Crystal	Space group	System	Theory	Remark	Result	lab value
vanadium dioxide(R)	-	pressure: 10 GPa	LDA	-	cell volume per atom 9.0 Å3/atom	VO2 (P42/mnm) at ambient pressure: volume = 9.77 Å³/atom (diffraction)
V<sub>2</sub>InC	P6<sub>3</sub>/mmc, no. 194	uniaxial strain ε = +1.5% along [1-100]	PBEsol	-	calculated energy band gap 0.00 eV	-
ScMn<sub>2</sub>	P6<sub>3</sub>/mmc, no. 194	fixed TaMn<sub>2</sub> cell	r²SCAN	-	average DOS within approximately ±0.4 eV of the Fermi level 0.988 states/eV per atom	-
ordered Cd<sub>1.5</sub>Zn<sub>1.5</sub>P<sub>2</sub>	P-43m, no. 215	fixed Mg<sub>3</sub>Zn<sub>3</sub>P<sub>4</sub> cell	PBE	doubtful: the gap is so narrow that the bands may be crossed or inverted	calculated direct band gap 0.017 eV	Cd1.5Zn1.5P2 (alloy, P42/nmc): band gap = 1.06 eV (film, 300 K)
PtVGeSi	Pm, no. 6	(001) in-plane biaxial strain of -1.5%	PBEsol	-	average DOS within approximately ±0.2 eV of the Fermi level 0.627 states/eV per atom; strain-induced change in total energy 5.503 meV per atom; average in-plane stress (σ<sub>xx</sub> + σ<sub>yy</sub>)/2 (tensile > 0) -3.839 GPa	-
K2PdC2	P-3m1	-0.75% biaxial strain in the (10-10) plane	r²SCAN	-	strain-induced change in total energy 1.415 meV per atom; average in-plane stress (σ<sub>xx</sub> + σ<sub>yy</sub>)/2 (tensile > 0) -1.171 GPa	-
HfSnO4	Cmmm	+1.5% shear strain between [010] and [001]	PBE	-	strain-induced change in total energy 0.798 meV per atom; shearing stress (τ) 1.340 GPa	-
Ba<sub>2</sub>SnTiO<sub>6</sub>	P4/mmm, no. 123	(001) in-plane biaxial strain of -2%	TPSS	-	directional harmonic mean hole mass ⟨1/m<sub>h</sub>*⟩⁻¹ 1.329 m_e	-
Co3Cu3Ni2	Pmm2	-	PBEsol	-	mass per unit volume 9.388 g/cm^3; average nearest-neighbor distance ⟨d<sub>NN</sub>⟩ 2.448 angstrom; lattice constant a 2.461 angstrom; b 3.541 angstrom; lattice parameter c 9.844 angstrom; mean Cu-site bond distance (CN = 12) 2.477 angstrom	-
Ag<sub>2</sub>ZnC<sub>4</sub>N<sub>4</sub>S<sub>4</sub>	C2/c, no. 15	uniaxial strain ε = -1.5% along [100]	PET-OMat-S (machine-learned potential)	-	strain-induced change in total energy 0.332 meV per atom; uniaxial stress σ (positive in tension) -0.303 GPa	-
La<sub>2</sub>Co<sub>3</sub>	Cmce, no. 64	(001) in-plane biaxial strain of +2%	PBE	-	largest Co–ligand distance in the first coordination shell 2.443 angstrom; perpendicular strain ε<sub>⊥</sub> along the (001) normal -3.590 %	-
vanadium pentasulfide	Cmmm, no. 65	optimized from a Cmmm geometry	r²SCAN	-	magnetic moment per atom 0.01 Bohr magnetons per atom	-
ordered Ga<sub>0.5</sub>Al<sub>0.5</sub>As	R3m, no. 160	(0001) in-plane biaxial strain of -2.4%	HSE06	-	calculated energy band gap 1.80 eV	-
HfZrO4	P-4m2	+3.6% biaxial strain in the (001) plane	PBE	without LO-TO splitting	top zone-centre optical mode 603 cm⁻¹	-
LiNiF4	Cmmm	-	PBE+U	-	magnetic moment per atom 0.50 Bohr magnetons per atom	-
zinc-blende gallium phosphide	-	uniaxial strain ε = +1% along [110]	PET-OMat-S (machine-learned potential)	-	lowest optical phonon frequency at Γ (imaginary shown as negative) 341.2 cm⁻¹	-
ordered W<sub>0.25</sub>Mo<sub>0.75</sub>Te<sub>2</sub>	P-6m2, no. 187	-	LDA	-	calculated energy band gap 0.60 eV	-
RuRh	C2	+1% biaxial strain in the (010) plane	PBEsol	-	cell volume per atom 13.6 Å3/atom	-
CdHgAsCl	P3m1	-	PBE+D3(BJ)	-	average DOS within approximately ±0.2 eV of the Fermi level 0.142 states/eV per atom	-
GeZnO<sub>2</sub>	R-3m, no. 166	-	PBE	-	formation energy per atom -0.93 eV per atom	-
TaVCN	Pmm2, no. 25	uniaxial strain ε = -1.5% along [100]	r²SCAN	-	average DOS within approximately ±0.2 eV of the Fermi level 0.635 states/eV per atom; strain-induced change in total energy 5.626 meV per atom; uniaxial stress σ (positive in tension) -12.04 GPa	-
Sb2Te3	Pnma	+1% biaxial strain in the (100) plane	LDA	doubtful	effective mass of electrons 0.09 m_e	-
PtCu<sub>6</sub>	R-3m, no. 166	-	PET-OMAD-S (machine-learned potential)	-	cell volume per atom 12.1 Å3/atom	-
potassium fluoride	Fm-3m, no. 225	-	r²SCAN	-	effective mass of electrons 0.55 m_e	-
ordered Ga<sub>0.4</sub>Al<sub>0.6</sub>Sb	Cm, no. 8	-	PBE	-	effective mass of electrons 0.04 m_e	-
KLaHf<sub>2</sub>O<sub>6</sub>	I-42m, no. 121	-	r²SCAN+D3(BJ)	-	lowest optical phonon frequency at Γ (imaginary shown as negative) -82.36 cm⁻¹	-
B2 ruthenium monosilicide	-	-	TPSS	-	average DOS within approximately ±0.2 eV of the Fermi level 0.120 states/eV per atom; relative energy vs. the P213 polymorph -32.27 meV per atom	-
NaInRe<sub>2</sub>O<sub>8</sub>	I-4, no. 82	-	PBEsol	-	single-crystal elastic constant C33 35.30 GPa; single-crystal elastic constant C44 2.29 GPa; VRH Poisson's ratio 0.387; directional harmonic mean hole mass ⟨1/m<sub>h</sub>*⟩⁻¹ 1.728 m_e	-
CdSnGe<sub>2</sub>O<sub>7</sub>	C2, no. 5	-	r²SCAN	-	cell volume per atom 13.0 Å3/atom	-
IrPt	P4/mmm	-	PBE	without LO-TO splitting	top zone-centre optical mode 184 cm⁻¹	-
WTi<sub>3</sub>Si<sub>4</sub>	Pm, no. 6	pressure: 7.5 GPa	PBE	-	lattice constant a 4.901 angstrom; b 3.641 angstrom; lattice parameter c 6.300 angstrom; mass per unit volume 6.496 g/cm^3; average nearest-neighbor distance ⟨d<sub>NN</sub>⟩ 2.444 angstrom; minimum distance from Ti to its nearest neighbors 2.500 angstrom	-
HfNbAlC	P63mc	-	PBE	-	average DOS within approximately ±0.4 eV of the Fermi level 0.322 states/eV per atom	-